First-principles data

At the r2SCAN+rVV10 level, RhSi2Y2 (No. 12) shows an enthalpy of formation of -1.0 eV/atom.

According to DFT-r2SCAN, AlEr2 (No. 62) has an enthalpy of formation of -0.4 eV/atom.

At the r2SCANh level, Li15TlTa16O48 (P-1) shows an enthalpy of formation of -2.8 eV/atom.

According to r2SCAN+U, CrGaO3 (No. 15) has an enthalpy of formation of -2.3 eV/atom.

At the DFT-r2SCAN level, BaMg2 (No. 194) shows an enthalpy of formation of -0.1 eV/atom. When it is measured, the formation enthalpy is -6.4 kJ/mol (Laves phase).

At the DFT-r2SCAN level, ordered Hf0.25Zr0.75 (No. 194) shows an enthalpy of formation of 0.0 eV/atom.

According to r2SCAN+rVV10, pyrostilpnite Ag3S3Sb has an enthalpy of formation of -0.2 eV/atom. In experiments on Ag3S3Sb (R3c), the formation enthalpy is -141 kJ/mol (at 298 K, by electromotive force measurements).

According to DFT-r2SCAN, PtSbSn (No. 10) has an enthalpy of formation of -0.5 eV/atom.

At the DFT-r2SCAN level, delta-Al3Pd2 shows an enthalpy of formation of -0.8 eV/atom.

According to r2SCAN+U, Ni5O18Te3Zn4 (No. 143) has an enthalpy of formation of -1.4 eV/atom.

According to DFT-r2SCAN, NbRu2Be (Fm-3m) has an enthalpy of formation of -0.3 eV/atom.

At the DFT-r2SCAN level, Mo2Ta5 (No. 12) shows an enthalpy of formation of -0.1 eV/atom.

According to r2SCAN+U, Cr6O11 (No. 2) has an enthalpy of formation of -2.2 eV/atom.

According to DFT-r2SCAN, NdO9Ta3 (No. 11) has an enthalpy of formation of -3.3 eV/atom.

At the r2SCAN+rVV10 level, Ag3PTe4 (I-42m) (no spin) shows an enthalpy of formation of 0.0 eV/atom.

According to DFT-r2SCAN, NTiZr2 (No. 71) has an enthalpy of formation of -1.0 eV/atom.